DFT results

Calculations on NaClF2 [R-3m] with DFT-r2SCAN (remark: without LO-TO splitting) yield a top optical phonon of 476 cm-1.
With DFT-PBEsol, we obtain for Cd2Mg2S3Se [Amm2] (remark: without LO-TO splitting) a top optical phonon of 335 cm-1.
Calculations on MoAgNi2 [I4/mmm] with DFT-PBEsol (remark: without LO-TO splitting) yield a top optical phonon of 228 cm-1.
Calculations on Sn3SSe5 [R3] (+3.6% shear strain between [1-100] and [11-20]) with r2SCAN+D3(BJ) (remark: without LO-TO splitting) yield a top optical phonon of 294 cm-1.
With DFT-PBEsol, we obtain for YAlO3 [Pnma] (+2.4% uniaxial strain along [100], other dimensions held) (remark: without LO-TO splitting) a top optical phonon of 688 cm-1.
With PET-MAD-S 1.6 (machine-learned potential), we obtain for ZrWSi [Ima2] (remark: without LO-TO splitting) a top optical phonon of 403 cm-1.
Calculations on Zn2GeSiSbP3 [P1] with DFT-r2SCAN (remark: without LO-TO splitting) yield a top optical phonon of 458 cm-1.
With PET-MAD-S 1.6 (machine-learned potential), we obtain for ScTaMo4 [F-43m] (remark: without LO-TO splitting) a top optical phonon of 381 cm-1.
With DFT-PBEsol, we obtain for ordered Hf0.5Zr0.5N [P4/mmm] (remark: without LO-TO splitting) a top optical phonon of 519 cm-1.
With DFT-PBEsol, we obtain for Ir2ZnGe [P4/mmm] (remark: without LO-TO splitting) a top optical phonon of 252 cm-1.
With DFT-PBEsol, we obtain for Ti2MoGa [P4/mmm] (remark: without LO-TO splitting) a top optical phonon of 296 cm-1.
With PET-OMat-S+D3(BJ) (machine-learned potential), we obtain for Bi2S2Se [Immm] (remark: without LO-TO splitting) a top optical phonon of 219 cm-1.
Calculations on AgZnPO4 [I-4] (-1.6% biaxial strain in the (001) plane) with r2SCAN+D3(BJ) (remark: without LO-TO splitting) yield a top optical phonon of 1028 cm-1.
Calculations on Cd2OS [P3m1] (at 2 GPa) with DFT-PBEsol (remark: without LO-TO splitting) yield a top optical phonon of 424 cm-1.
With DFT-r2SCAN, we obtain for BeZnSn2As4 [I-42m] (remark: without LO-TO splitting) a top optical phonon of 482 cm-1.
Calculations on wurtzite GaN [P63mc] (+1% biaxial strain in the (10-10) plane) with DFT-PBEsol (remark: without LO-TO splitting) yield a top optical phonon of 663 cm-1. As measured, unstrained GaN (P63mc) has a highest zone-centre phonon of 692 cm⁻¹ (300 K, inelastic x-ray scattering).
With DFT-PBEsol, we obtain for Al2BAs3 [P3m1] (-1% uniaxial strain along [0001]) (remark: without LO-TO splitting) a top optical phonon of 636 cm-1.
With PET-OMat-S (machine-learned potential), we obtain for Ca3YLu2Co6 [Cmmm] (remark: without LO-TO splitting) a top optical phonon of 208 cm-1.
With DFT (LDA), we obtain for AlSiS3 [P-31m] (remark: without LO-TO splitting) a top optical phonon of 604 cm-1.
With DFT-r2SCAN, we obtain for BeCd2ZnTe4 [R3m] (remark: without LO-TO splitting) a top optical phonon of 463 cm-1.
With r2SCAN+D3(BJ), we obtain for HfSeTe [P63mc] (remark: without LO-TO splitting) a top optical phonon of 209 cm-1.
Calculations on Hg2Zn2Se3Te [R3m] with Stillinger-Weber (force field) (remark: without LO-TO splitting) yield a top optical phonon of 307 cm-1.
With DFT-r2SCAN, we obtain for CsRb2MgBr5 [Immm] (remark: without LO-TO splitting) a top optical phonon of 227 cm-1.
Calculations on PbTiO3 [P21/m] (-1.5% biaxial strain in the (100) plane) with DFT-r2SCAN (remark: without LO-TO splitting) yield a top optical phonon of 810 cm-1. Measurements on unstrained PbTiO3 (tetragonal perovskite, P4mm) find a highest zone-centre phonon of 626.8 cm⁻¹ (ceramic, 300 K, unpolarised Raman).